First-principles data

- FeNiPt(11-20) [P3m1], 4.0 Å thick: DFT (PBE) electron work function 4.70 eV
- D019 WCo3 [P63/mmc], (0001) surface, 8.2 Å film: DFT (PBE) electron work function 5.09 eV
- NiPtSi2(010) [Pmc21], 5.9 Å thick: DFT (PBEsol) electron work function 4.64 eV
- C3NZr4(11-20) [R-3m], 5.0 Å thick: DFT (PBE) electron work function 3.35 eV
- NRuTa(100) [P4/nmm], 6.0 Å thick: DFT (PBE) electron work function 4.25 eV
- HfMoSi [Pnma], (010) surface, 6.9 Å film: DFT (PBEsol) electron work function 4.01 eV
- BiSbTe3, Pb substituting for Bi in a sheet, 1 in 4: PBE+D3(BJ) electron work function 5.05 eV
- AgCuLa2Si2(11-20) [P-6m2], 8.5 Å thick: PBE+D3 electron work function 3.37 eV
- ordered Zr0.5Ti0.5Si2(110) [C2/m], 10.5 Å thick: DFT (PBEsol) electron work function 3.25 eV
- CuSe2Zn(11-20) [R3m], 4.0 Å thick: r²SCAN+D3(BJ) electron work function 5.98 eV
- S2Ta, free-standing 2D crystal: DFT (PBEsol) electron work function 5.13 eV
- IrRu(11-20) [P-6m2], 8.1 Å thick: DFT (PBEsol) electron work function 4.85 eV
- rock-salt SSc(110) [Fm-3m], 9.1 Å thick: DFT (r2SCAN) electron work function 2.92 eV
- ordered Sn0.5Ge0.5Se2 [P2/m], free-standing 2D crystal, 2-layer stack: DFT (LDA) (remark: doubtful) electron work function 5.85 eV
- GeSb2Te4, Si dopant on a Sb site (site 2 of 2) in a sheet, Si doping level: 12.5%: DFT (PBE) (remark: doubtful) electron work function 4.62 eV
- FeMnNi2(110) [Pmmm], 8.0 Å thick: DFT (LDA) (remark: not the ground state) electron work function 4.80 eV
- α-CNb2(100) [Pnma], 16.3 Å thick: DFT (PBEsol) electron work function 3.34 eV
- PTa(11-20) [P-6m2], 13.1 Å thick: RPBE electron work function 4.00 eV
- MnNiO2 [P4/mmm], (110) surface, 8.7 Å film: DFT (PBE) (remark: not the ground state) electron work function 3.67 eV
- MoNi4V(110) [C2/m], 9.8 Å thick: DFT (PBE) electron work function 4.49 eV
- Pd(001), 5.9 Å thick: DFT (r2SCAN) electron work function 5.10 eV [measured: Pd (fcc, Fm-3m): work function = 4.97 eV (photoelectric)]
- Au3Cu, film, in (111) orientation,, approx. thickness 9 Å, Hg instead of the outermost Au: DFT (PBEsol) electron work function 4.50 eV
- O4TiV(010) [Cmmm], 9.8 Å thick: DFT (PBEsol) electron work function 5.27 eV
- AuPt3(001) [C2/c], 4.6 Å thick: DFT (PBEsol) electron work function 5.78 eV
- Ag, film, in (001) orientation,, approx. thickness 10 Å, Au instead of the outermost Ag: DFT (PBE) electron work function 5.07 eV
- ordered GaAs0.25Sb0.75(010) [Cm], 6.4 Å thick: DFT (PBEsol) (remark: doubtful) electron work function 4.73 eV
- Zr2SiGe [Pmn21], (100) surface, 3.8 Å film: DFT (PBE) electron work function 3.86 eV
- Au(001), 8.2 Å thick: rSCAN electron work function 5.13 eV [measured: work function = 5.47 eV (fcc, single crystal, (001) face)]
- rock-salt TiC [Fm-3m], (001) surface, 6.4 Å film: DFT (PBE) electron work function 4.45 eV [measured: work function = 3.8 eV ((001) face, experiment quoted from Oshima et al.)]
- TiS2 [P-3m1], sheet, 1 layer: optB86b-vdW electron work function 5.87 eV
- CoFe(010) [Cmmm], 4.0 Å thick: DFT (PBE) electron work function 4.85 eV
- Ag3Ni(110) [P4/mmm], 4.0 Å thick: DFT (PBEsol) electron work function 4.81 eV